First-principles data

Ga7N3As4 (R3), V_Ga (q = 0) center (site 3 of 3), 42-atom supercell, referenced to the pure elements by DFT-LDA (remark: doubtful: it includes the strain energy of another functional's geometry) → formation energy 3.5 eV
Hf6CoPd2(010) slab (Amm2), 6.9 Å thin film by r2SCAN meta-GGA → mean distance to the nearest neighbour 2.645 Å, distance between the film's outermost nuclei 4.857 Å, shortest distance between two atoms 2.540 Å
Pb4Cd2S3Se3 (C2/m) by PET-OMat-S (machine-learned potential) → volume 26 Å³/atom
Sr2Pd5P2 (P4/mmm), Ca substituting for Sr (16-fold site), 1 in 8 by r2SCAN meta-GGA → lattice constant a 4.250 Å, lattice constant c 8.866 Å, mean distance from the doped site to its 16 nearest neighbours 3.146 Å, change in volume per atom -0.797 %
Ta2CSb2 (R-3m) by optB88-vdW (remark: doubtful: it includes the strain energy of another functional's geometry) → formation energy -0.3 eV/atom
baddeleyite-type TiO2 (P21/c), Na substituting for Ti, 1 in 8 by EV93 → calculated widest gap near the Fermi level 1.895 eV, calculated gap between filled and empty levels 0.000 eV [experiment: undoped TiO2 (I41/amd): band gap = 3.4 eV]
gasparite-(La) (LaAsO4), Si_As center, 1 out of 4 by DFT (PBEsol) (remark: doubtful: two programs disagree under PBEsol) → substitution energy -2.2 eV
TlMnVCl6 (P312), v_Cl (q = 0) center, 27-atom supercell, referenced to the pure elements by MACE-MPA-0 (machine-learned potential) → formation energy 2.1 eV
SrCu2Se2(10-11) slab (P-3m1), 9.5 Å thin film by MACE-MPA-0 (machine-learned potential) → surface energy 0.2 J/m2
Na2CrF4(010) slab (P21/c), 4.7 Å thin film by MACE-MPA-0 (machine-learned potential) → surface energy 0.4 J/m2
Ti4ZnInO2 (P-6m2), Ti_In (q = 0) center, supercell of 32 atoms by DFT-LDA → density of states within about 0.4 eV of the Fermi level 0.643 states/eV per atom
In3Al2P4As(010) slab (Imm2), 8.1 Å thin film by vdW-DF2 → electron affinity 4.1 eV
Ag2O3(110) slab (Fdd2), 12.1 Å thin film by HSE06 hybrid DFT → ionization potential 7.0 eV
MnWO4 (Cmcm), V_W (q = 0) center, 36-atom supercell, referenced to the pure elements by DFT (PBEsol) (remark: not the ground state) → formation energy 7.1 eV
ordered Ba2Si0.5Ge0.5 (R-3m), V_Ba (q = 0) center (next to 3 Ge and 1 Si), 24-atom supercell, referenced to the pure elements by optB88-vdW (remark: doubtful: it includes the strain energy of another functional's geometry) → formation energy 1.9 eV
BaPdZn2 (Cmcm) by r2SCAN meta-GGA → formation energy -0.5 eV/atom